Cu3SbTe4 in P-43m, no. 215 was studied in SOGGA, where its volume per atom equals 26.8 Å3/atom.
NaBrF2 in R-3m, no. 166 (P = 10 GPa) was studied in DFT (r2SCAN), where its volume per atom equals 14.7 Å3/atom.
Within vdW-DF-cx, Hg2CdS2Se in R3m, no. 160 is found to have a volume per atom of 27.0 Å3/atom.
ordered In0.4Ga0.6P0.8As0.2 in Cm, no. 8 ([100] axis strained uniaxially by -1%) was studied in GFN1-xTB (tight binding), where its volume per atom equals 23.7 Å3/atom.
Within PET-OMat-S (machine-learned potential), W2TaHfC4 in C2/m, no. 12 is found to have a volume per atom of 11.1 Å3/atom.
U2Ni3Al in P63/mmc (+2.4% uniaxial strain along [11-20]) was studied in DFT (r2SCAN) (remark: doubtful), where its volume per atom equals 15.3 Å3/atom.
Pb3O4 in Pbam (-0.5% uniaxial strain along [100]) was studied in optB88-vdW, where its volume per atom equals 17.6 Å3/atom. Experimentally, unstrained Pb3O4 (P42/mbc) has a volume of 18.20 Å³/atom (293 K, diffraction).
Within DFT (PBEsol), ordered ZnS0.75Te0.125Se0.125 in Pm, no. 6 is found to have a volume per atom of 20.6 Å3/atom.